Calculated properties

RPBE gives V₃AsN in No. 63 (compare: mixture) a V0 (RPBE) of 12.25 Å^3/atom, a RPBE formation energy of -0.654 eV atom⁻¹ and a largest atomic magnetic moment calculated with the RPBE functional of 0.00 Bohr magnetons. In the lab, TiGe2 (Fddd) shows a volume of 15.97 Å³/atom (diffraction). RPBE predicts that C54 titanium digermanide (compare: elements) has a V0 (RPBE) of 16.56 Å^3/atom and a RPBE formation energy of -0.379 eV atom⁻¹. RPBE predicts that Pt₂Er₃ in No. 164 (compare: mixture) (remark: 4f levels left out) has a V0 (RPBE) of 24.82 Å^3/atom and a RPBE formation energy of -1.070 eV atom⁻¹. RPBE predicts that LaCo4B4 in P42/n (compare: mixture) has a V0 (RPBE) of 10.91 Å^3/atom and a RPBE formation energy of -0.423 eV atom⁻¹. In the lab, LaCO (C2/m) shows a formation enthalpy of -1339 kJ/mol for La2O2C2 (CO equilibrium pressure over La2O3 + C). RPBE predicts that LaCO in C2/m (compare: mixture) has a V0 (RPBE) of 18.04 Å^3/atom and a RPBE formation energy of -1.835 eV atom⁻¹. RPBE predicts that Dy5Pd2Bi in I4/mcm (compare: mixture) (remark: 4f levels left out) has a V0 (RPBE) of 27.23 Å^3/atom and a RPBE formation energy of -0.686 eV atom⁻¹. When PbPd3 (Pm-3m) is measured, the volume is 16.16 Å³/atom (diffraction) and the formation enthalpy is -118 kJ/mol (give or take 0.032, by direct synthesis calorimetry). RPBE gives L12 PbPd₃ (compare: elements) a V0 (RPBE) of 17.90 Å^3/atom and a RPBE formation energy of -0.275 eV atom⁻¹. RPBE predicts that potassium dihydrogen orthovanadate in No. 43 (compare: mixture) has a V0 (RPBE) of 15.74 Å^3/atom and a RPBE formation energy of -1.766 eV atom⁻¹. Experimentally, CaAl2O4 (P21/c) has a volume of 12.73 Å³/atom (diffraction). Experimentally, CaAl2O4 (orthorhombic) has a formation enthalpy of -2326 kJ/mol. RPBE predicts that calcium monoaluminate in No. 11 (compare: structure) has a V0 (RPBE) of 11.38 Å^3/atom and a RPBE formation energy of -2.831 eV atom⁻¹.